Simulation summary

single Al atom on free-standing graphene with a V4 pore formed by removing a C atom together with its three nearest neighbours, 6 rim atoms each capped by one H by rev-vdW-DF2 on r²SCAN+rVV10 geometries (remark: not checked against measurements) → trans-sheet penetration energy barrier measured from the as-landed position 1.34 eV
beta-N$_4$Si$_3$, point defect Fe$_{i}$, charge +1, spin 3/2, about S6 symmetry, nucleus: Si with 4 N at 1.72 to 1.76 Å, 3.47 Å from the atom with the most spin, mean of 6 alike by r²SCAN on HSE06 geometries (remark: the isotropic part lacks core polarization) → ²⁹Si isotropic hyperfine coupling constant 1.10 MHz, b(²⁹Si) (A∥ = a + 2b) -0.35 MHz
L12 LaPd$_3$ (Pm$\bar{3}$m, #221) by RPBE → length of lattice vector a 4.275 Å; vs observed: a = 4.226 Å (295 K)
HfO$_2$, tetragonal, S.G. P42/nmc, 6.25% of cation sites occupied by Si, film constrained in plane to the (001) net of the polar phase, biaxially strained by +2%, own lowest-energy orientation, alloy modeled by one Hf$_{30}$Si$_2$O$_{64}$ SQS by r²SCAN+rVV10 (remark: not checked against measurements; the tetragonal cell is distorted, and is tetragonal only on average) → smallest pseudocubic lattice constant 4.993 Å, second-longest pseudocubic lattice parameter 5.087 Å, longest pseudocubic axis 5.376 Å